DFT results

compound & space group & system & method & remark & result & experimental value \\
\hline
VTaSi$_{4}$ & C2/m & - & DFT-r2SCAN & - & formation energy from the elements -0.4 eV/atom & - \\
AlS & - & sheet, on the lattice of AlSe & DFT-PBEsol & - & E$_{vac}$ − E$_{CBM}$ 3.6 eV & - \\
wurtzite GaAs & - & +2.4% (0001) biaxial strain & PET-OMat-S+D3(BJ) (machine-learned potential) & - & V/N 24 Å³/atom & unstrained GaAs (F-43m): volume 22.59 Å³/atom (diffraction) \\
Pb3ZrTi2O9 & P4mm & +3% uniaxial strain along [110] & DFT-PBE & - & unit cell dimension a 3.998 angstrom; lattice parameter c 13.22 angstrom; crystal density 7.487 g/cc; average nearest-neighbor distance 2.048 angstrom; shortest O nearest-neighbour distance 1.749 angstrom; maximum first-shell O–neighbour separation r$_{max}$ 2.080 angstrom & - \\
O3-NaTiO2 & R-3m & - & MACE-MPA-0 (machine-learned potential) & - & V/N 11 Å³/atom & - \\
AgInO$_{2}$ & R$\bar{3}$m & at a pressure of 20 GPa & DFT-PBEsol & doubtful & density of states within about 0.2 eV of the Fermi energy 0.091 states/eV per atom & - \\
AuGaSe$_{2}$ & P3m1 & - & DFT-PBE & - & V/N 27 Å³/atom & - \\
C$_{2}$SiN$_{4}$ & Cc & - & DFT-PBE & doubtful & hole conductivity effective mass (directional harmonic mean) 1.129 m0 & - \\
Ga2AsP & P21/m & - & HSE06@PBE & - & calculated E$_{g}$ 1.0 eV & Ga2AsP (alloy, F-43m): band gap 2.0 eV (300 K) \\
LiCrO2 & C2/m & - & DFT-PBEsol & - & V/N 8 Å³/atom & LiCrO2 (R-3m): volume 8.76 Å³/atom (diffraction) \\
LiNbO3 & C2/m & +0.5% biaxial strain in the (001) plane & HSE06@PBE & - & calculated E$_{g}$ 5.6 eV & unstrained LiNbO3 (trigonal, R3c): band gap 4.2 eV (single crystal) \\
CuAg$_{7}$O$_{4}$ & R$\bar{3}$m & - & DFT-r2SCAN & doubtful: the gap is so narrow that the bands may be inverted & electron effective mass m* 1.19 m0 & - \\
ordered Hf$_{0.5}$Zr$_{0.25}$Ti$_{0.25}$Si & Pm & +0.8% (010) biaxial strain & DFT-r2SCAN & - & V/N 17 Å³/atom & - \\
ordered Cd$_{0.25}$Mg$_{0.75}$O & P3m1 & - & AM05 & - & calculated smallest valence-to-conduction band gap at the same k-point 1.228 eV & - \\
HfSiO$_{4}$ & P2 & +1.5% [001]/[010] shear strain & DFT-PBEsol & - & elastic strain energy 0.139 meV atom⁻¹; shear stress 0.185 GPa & - \\
In$_{2}$GaAl$_{3}$P$_{6}$ & Cm & under uniaxial strain of +1% in the [010] direction & PW91 & - & calculated smallest valence-to-conduction band gap at the same k-point 1.576 eV & - \\
HfSe$_{2}$ & - & sheet, +0.8% in-plane biaxial strain & DFT-PBE & - & elastic strain energy 1.404 meV atom⁻¹; avg. in-plane σ$_{2D}$ (tension > 0) 0.674 N/m & - \\
ScAlO$_{3}$ & R3m & - & DFT-PBE & - & lowest optical phonon frequency at Γ (imaginary shown as negative) 201.4 1/cm & - \\
ordered Si$_{0.5}$Ge$_{0.5}$ & Cm & - & SCAN & - & calculated E$_{g}$ 0.7 eV & Si0.5Ge0.5 (alloy, amorphous): optical gap 1.43 eV (film, hydrogenated a-Si,Ge:H, about 50 at.% Ge, magnetron sputtered, Tauc plot) \\
wurtzite BeS & - & - & HSE06@PBE & - & calculated smallest valence-to-conduction band gap at the same k-point 6.265 eV & - \\
ordered In$_{0.5}$Al$_{0.5}$P & R3m & +2% biaxial (0001) strain at constant perpendicular cell length & DFT-PBE & - & electron effective mass m* 0.10 m0 & - \\
lanarkite (Pb$_{2}$SO$_{5}$) & - & - & DFT-PBE & - & calculated E$_{g}$ 3.2 eV & - \\
hexagonal FeTe & - & under uniaxial strain of +0.5% in the [0001] direction & PBE+rVV10L & - & calculated E$_{g}$ 0.0 eV & - \\
Tb$_{2}$Co$_{3}$Si & P6$_{3}$/mmc & - & DFT-PBE & - & unit cell dimension a 5.255 angstrom; lattice parameter c 7.714 angstrom & - \\